First-principles data

Q: What does DFT (r2SCAN) give for Mo2BC [Cmcm]?
A: The unit-cell parameter a is 3.096 Å, the b is 17.412 Å and the c is 3.067 Å.

Experimentally, CrP4 (C2/c) has a = 5.191, b = 10.76, c = 5.771 Å (on the paper's own axes).
Q: What does r2SCAN+D4 give for CrP4 (chromium phosphide) [No. 15]?
A: The unit-cell parameter a is 5.170 Å, the b is 10.788 Å, the c is 5.863 Å and the β is 111.01 deg.

Experiment gives PbMoO4 (I41/a) a = 5.41, c = 12.08 Å.
Q: What does r2SCAN0 give for wulfenite (PbMoO4) [I41/a]?
A: The unit-cell parameter a is 5.436 Å and the c is 12.018 Å.

Experiment gives LaAgSb2 (P4/nmm) a = 4.391, c = 10.848 Å (tetragonal ZrCuSi2-type, powder XRD).
Q: What does vdW-DF2 give for LaAgSb2 (lanthanum silver antimonide) [No. 129]?
A: The unit-cell parameter a is 4.598 Å and the c is 11.361 Å.

Measurements on MgNb2O6 (Pbcn) find a = 14.188, b = 5.7, c = 5.033 Å (diffraction, on the paper's own axes).
Task: estimate the revPBE result for MgNb2O6 [Pbcn].
Answer: unit-cell parameter a 14.431 Å, b 5.847 Å and c 5.095 Å

In the lab, Mg4Nb2O9 (P-3c1) shows a = 5.161, c = 14.028 Å (diffraction).
Task: estimate the DFT-PBE result for Mg4Nb2O9 (magnesium niobium oxide) [No. 165].
Answer: unit-cell parameter a 5.206 Å and c 14.149 Å

Experiment gives Pd2HfIn (Fm-3m) a = 6.534 Å (polycrystal, powder X-ray diffraction).
Task: estimate the AM05 result for the Pd-Hf-In compound Pd2HfIn [No. 225].
Answer: unit-cell parameter a 6.495 Å

Experimentally, Ag5SbS4 (Cmc21) has a = 7.833, b = 12.458, c = 8.527 Å (diffraction, on the paper's own axes).
Q: What does optB86b-vdW give for Ag5SbS4 [No. 36]?
A: The unit-cell parameter a is 7.825 Å, the b is 12.313 Å and the c is 8.530 Å.